Computed values

hexagonal LaCl3 [P63/m], neutral La vacancy, 24-atom cell, La-rich
functional: MACE-MPA-0 (machine-learned potential)
formation enthalpy: 11.90 eV

HfMoCN [P3m1], (11-20) surface plane, 5.9 Å thin film
functional: LDA
mean density of states in a window of roughly ±0.2 eV centred on EF: 0.581 states/eV per atom

GaSe (gallium(II) selenide) [P63/mmc], (11-20) surface plane, 7.7 Å thin film
functional: AM05
electron affinity: 4.07 eV
experiment: GaSe (phase not stated): electron affinity 3.35 eV

VGe2As [R3m], two-dimensional (2D) nanosheet, thickness 1 layer
functional: LDA
work function: 4.72 eV

ZrSSe [Imma], (110) surface plane, 10.7 Å thin film
functional: RPBE
calculated energy gap: 0.65 eV
experiment: bulk ZrSSe (alloy, P-3m1): band gap 1.32 eV (optical absorption)

Sr2CuO2I2 [I4/mmm], two-dimensional (2D) nanosheet, thickness 1 layer
functional: PBE+D3(BJ)
work function: 6.02 eV

MoSe2 (molybdenum diselenide), neutral point defect V_Mo in a sheet, supercell of 36 atoms
functional: LDA
remark: doubtful: the moment doesn't fit the electron count, so bands are partly filled on this k-mesh
total magnetic moment per cell: 0.564 Bohr magnetons
largest single-site spin moment (m_max): 0.060 Bohr magnetons

GeSi5C6 [P3m1], neutral C vacancy (site 1 of 6), 48-atom cell
functional: GGA-PBEsol
remark: doubtful
calculated largest energy gap near the Fermi level: 0.568 eV
calculated highest occupied to lowest unoccupied eigenvalue gap: 0.096 eV

Co5Pt [P2/m], (001) surface plane, 6.1 Å thin film
functional: MEAM (force field)
E_surf: 1.75 J m⁻²

Hf4N3 [I4/mmm]
functional: GGA-PBEsol
mean density of states in a window of roughly ±0.2 eV centred on EF: 0.430 states/eV per atom

BiTeI [P63mc]
functional: HSE
calculated largest energy gap near the Fermi level: 1.706 eV
calculated highest occupied to lowest unoccupied eigenvalue gap: 1.706 eV
experiment: BiTeI (trigonal polar layered, P3m1): band gap 0.36 eV (optical spectroscopy)

theta-tantalum mononitride, (11-20) surface plane, 5.9 Å thin film
functional: WC
mean density of states in a window of roughly ±0.2 eV centred on EF: 0.555 states/eV per atom

Hf2ZrS2Se4 [Cm], point defect As_S, 1/6 substitution
functional: r²SCAN+D3(BJ)
remark: doubtful
total magnetic moment per cell: 0.250 Bohr magnetons
largest single-site spin moment (m_max): 0.053 Bohr magnetons

Hf3Zr2C2N3 [R3m], point defect Ta_Zr (next to 6 N), x_Ta = 16.7%
functional: LAK
mean density of states in a window of roughly ±0.4 eV centred on EF: 0.216 states/eV per atom

NaFeAs (sodium iron arsenide) [P4/nmm], point defect Hf_Na, 1/8 substitution
functional: GGA-PBE
lattice parameter a: 3.943 Å
unit-cell edge length c: 6.872 Å
average distance from the dopant site to its 9 nearest neighbors: 2.767 Å
ΔV/V (per-atom volumes): -2.129 %

HfZr2CN2 [P-3m1]
functional: GGA-PBE
remark: doubtful: it includes the strain energy of another functional's geometry
E_f: -1.61 eV/atom

CoPd [P-6m2], (11-20) surface plane, 7.9 Å thin film
functional: GGA-PBE
mean density of states in a window of roughly ±0.2 eV centred on EF: 1.192 states/eV per atom
electron spin polarization in an energy window around EF: -75.66 %
largest single-site spin moment (m_max): 2.057 Bohr magnetons

C14 ScFe2, point defect Cu_Fe (site 1 of 2), x_Cu = 12.5%
functional: r²SCAN
mean density of states in a window of roughly ±0.4 eV centred on EF: 0.666 states/eV per atom
electron spin polarization in an energy window around EF: -29.59 %
total magnetic moment per cell: 11.9 Bohr magnetons
largest single-site spin moment (m_max): 2.348 Bohr magnetons

AgCu2Sn [P21/m], (010) surface plane, 6.5 Å thin film
functional: LDA
work function: 4.82 eV

GaAl4As3Sb2 [Cm], neutral point defect Sb_Al (site 1 of 4), supercell of 30 atoms
functional: GGA-PBE
average outward relaxation of the first-neighbor shell around the defect: 0.258 Å
displacement d_max of the most displaced host atom: 0.329 Å

NaBeAs [P63/mmc], (11-20) surface plane, 3.8 Å thin film
functional: HSEsol
calculated minimum vertical band gap: 2.411 eV

Co2NiAl [I4/mmm], (100) surface plane, 3.5 Å thin film
functional: GGA-PBEsol
average nearest-neighbor distance: 2.353 Å
slab thickness between the outermost nuclei: 2.180 Å
minimum interatomic distance: 2.304 Å

Ag2BC [P-6m2]
functional: SevenNet-0 (machine-learned potential)
atomic volume: 12.7 Å3/atom

hexagonal NiSe [P63/mmc]
functional: r²SCAN
lattice parameter a: 3.653 Å
unit-cell edge length c: 5.257 Å
density: 7.525 g/cm3
average nearest-neighbor distance: 2.485 Å
minimum interatomic distance: 2.485 Å
experiment: a = 3.66 Å (β, hP4), density 7.2 g/cm³ (hexagonal, 298 K)